First-principles data

Calculations on Hf2TiGeC4 (space group P3m1) with r²SCAN yield a V/N of 14.3 A^3/atom. Calculations on MgScIrPt (space group P4mm) with GGA-PBEsol yield a V/N of 15.8 A^3/atom. Calculations on TeAsI (space group P63mc) with MACE-MPA-0+D3(BJ) (machine-learned potential) yield a V/N of 31.4 A^3/atom. Calculations on Rb4CdP2 (space group R-3m) with HSEsol yield a V/N of 39.3 A^3/atom. Calculations on MgBeGe2P4 (space group I-4) (-1.2% biaxial strain in the (001) plane) with vdW-DF3-opt2 yield a V/N of 19.5 A^3/atom. Calculations on Y2Sc3N5 (space group Immm) with r²SCAN yield a V/N of 12.8 A^3/atom. With rSCAN, we obtain for CoNbSi (space group F-43m) (+1.5% uniaxial deformation along [111]) a V/N of 14.7 A^3/atom. Calculations on MgBa2B2O6 (space group R-3m) with PET-OMAD-S (machine-learned potential) yield a V/N of 12.3 A^3/atom. When MgBa2B2O6 (R-3m) is measured, the volume is 12.38 Å³/atom (diffraction).